DFT results

CaCdAsBr (Pmm2), external pressure of 1 GPa by DFT (PBE) (remark: doubtful) => hole effective mass m_h* harmonically averaged over directions 1.895 m_0
FeCoNi2 (F-43m) by optB88-vdW => magnetic moment 1.36 Bohr magnetons per atom
Cu2NI (C2) by PBE+D4 => formation enthalpy 0.30 eV per atom
GdMoRe3Si2 (Pnnm) by PBE+U => cell parameter a 7.176 Å, unit-cell edge length b 15.64 Å, lattice constant c 4.232 Å
Si3CSn2 (P3m1), biaxial ε_∥ = +4.5%, (0001) plane by DFT-LDA => atomic volume 21.4 Å³ per atom
cobalt aluminide (R-3m), without spin polarization by DFT-LDA (remark: doubtful: it includes the strain energy of another functional's geometry) => ΔE vs. the FM-initialized calculation -10.62 meV per Co atom
ordered Cd0.25Zn0.75Se (Cm), external pressure of 12 GPa by HSE06@PBE => computed minimum direct band gap 2.383 eV [experiment: Cd0.25Zn0.75Se (alloy, F-43m): band gap 2.46 eV (film, 15 K, photoluminescence)]
Li5FeSi2O8 (C2) by r2SCAN meta-GGA => max. atomic spin moment m_s 4.050 Bohr magnetons
cadmium selenide (P63/mmc) by SevenNet-0 (machine-learned potential) (remark: doubtful: it includes the strain energy of another functional's geometry) => total energy with respect to the NaCl-type structure 28.42 meV per atom
ordered AlAs0.75Sb0.25 (Pmm2), (100) in-plane biaxial strain of -2.4%, no out-of-plane cell relaxation by DFT (PBE) (remark: without LO-TO splitting) => highest Γ-point phonon frequency 379 cm⁻¹
titania (P42/nmc) by DFT (PBE) => lowest zone-centre optic mode frequency (negative when imaginary) -53.64 cm⁻¹
Ta3Ti2C5 (C2/m) by r2SCAN meta-GGA => density of states within about 0.2 eV of the Fermi energy 0.289 states/eV per atom